formula; space group; system; method; remark; result; expt.
SiO2; Cc, No. 9; -1.2% uniaxial strain parallel to [010]; non-SCC DFTB (tight binding); -; volume 14 Å³ per atom; unstrained SiO2 (Cc): volume = 14.74 Å³/atom (diffraction)
Ti2CN; P-3m1, No. 164; uniaxially strained by +2.25% along [0001], zero transverse strain; PBE; -; "density of states within about 0.2 eV of the Fermi level 0.408 states/eV per atom; mean Fermi velocity 3.787 10⁵ m/s; energy relative to the unstrained cell 8.409 meV/atom; uniaxial stress, positive in tension 12.08 GPa"; -
Pb2FeTeO6; Fm-3m, No. 225; -; PBEsol; -; energy of formation -1.1 eV per atom; -
TiMoCr2C2; P4mm, No. 99; -; PBEsol; -; energy of formation -0.3 eV per atom; -
CuAu-I ordered InGaAs2; -; +2% uniaxial strain parallel to [110]; PET-OMat-S (machine-learned potential); without LO-TO splitting; top optical phonon 226 cm⁻¹; -
Sn2SiGe7C10; C2, No. 5; -; HSE06; -; calculated smallest direct gap 2.210 eV; -
SiSn; Cm, No. 8; -; PBEsol; -; volume 27 Å³ per atom; -
BiSbTe3; Cm, No. 8; -; r²SCAN+D3(BJ); -; volume 34 Å³ per atom; -